C14H18CdO12S2 (P-1): theory against experiment

Volume
- calculated, r²SCAN+rVV10: 9.3 Å³/atom
- lab: 9.94 Å³/atom (295 K, diffraction)